Crystal  Symmetry  Case  Theory  Volume [Å³ per atom]  experiment
TiO$_{2}$ (titanium dioxide)  C2/m  -  r2SCAN+U  12  TiO2 (P42/mnm): volume 10.41 Å³/atom (diffraction)
Y$_{7}$InN$_{7}$  I4/mmm  -  DFT-r2SCAN  16  -
FeGeO$_{3}$ (iron metagermanate)  P1  -  r2SCAN+U  10  FeGeO3 (C2/c): volume 11.36 Å³/atom (diffraction)
Y$_{9}$RhTe$_{8}$  R-3  -  r2SCAN+rVV10  29  -
CsGa$_{3}$Te$_{4}$  P2/m  -  r2SCAN+rVV10  35  -
Hf$_{10}$SnO$_{21}$  P-1  -  DFT-r2SCAN  12  -
VS (vanadium monosulfide)  Pnma  spin-unpolarized  DFT-r2SCAN  14  VS (Pnma): volume 14.11 Å³/atom (diffraction)
Ba$_{7}$AgNb$_{16}$O$_{48}$  Pm  -  r2SCANh  14  -
TaNbO$_{5}$  Cm  -  r2SCAN+rVV10  14  -
Li$_{60}$AgNb$_{11}$O$_{60}$  P2/m  -  DFT-r2SCAN  10  -
CuBeAlSiPN$_{5}$  C222$_{1}$  -  DFT-r2SCAN  9  -
Ce$_{3}$ThO$_{8}$  Pm-3m  -  DFT-r2SCAN  14  -
CoNiGa$_{2}$  Fm-3m  spin-unpolarized  DFT-r2SCAN  12  -
Zr$_{3}$Ni$_{6}$Si$_{2}$  Im-3m  -  DFT-r2SCAN  14  -
Ti$_{3}$Pt$_{2}$C$_{2}$  P2/m  -  DFT-r2SCAN  13  -
ordered Mg$_{0.5}$Zn$_{0.5}$Al$_{2}$O$_{4}$  F-43m  -  DFT-r2SCAN  9  -
AgNi$_{2}$SbTe$_{2}$  P6$_{3}$/mmc  -  DFT-r2SCAN  20  -
Ag$_{23}$Hg(AsO$_{4}$)$_{7}$(SO$_{4}$)  P1  spin-unpolarized  DFT-HSE06  15  -
Sc$_{2}$BiSb  R-3m  -  r2SCAN+rVV10  26  -
Hf$_{3}$NiPt$_{2}$  Pnma  -  DFT-r2SCAN  18  -
Co$_{3}$Ge$_{2}$  Pnma  -  DFT-r2SCAN  13  -
Hf$_{3}$BO  Pnma  -  DFT-r2SCAN  14  -
Hf$_{6}$Sn$_{3}$C$_{4}$  R3m  -  DFT-r2SCAN  17  -
K7Sc8SbSe18  C2/m  -  r2SCAN+rVV10  27  -
Zr$_{5}$MoN$_{6}$  C2/m  -  DFT-r2SCAN  12  -
γ′-Fe$_{3}$PdN  -  -  DFT-r2SCAN  11  -
SrMgCl$_{4}$  I4$_{1}$/a  -  r2SCAN+rVV10  26  -
Bi$_{3}$Mg$_{2}$Br$_{4}$  P3  -  r2SCAN+rVV10  32  -
GeO$_{2}$ (germanium dioxide)  Fddd  -  DFT-HSE06  14  GeO2 (P42/mnm): volume 9.26 Å³/atom (diffraction)
Co$_{5}$Pt$_{6}$Si  P-3m1  -  DFT-r2SCAN  13  -
Ba$_{3}$VSe$_{5}$  I4/mcm  -  r2SCAN+rVV10  30  -
TlTmHfSe$_{4}$  P-1  -  r2SCAN+rVV10  30  -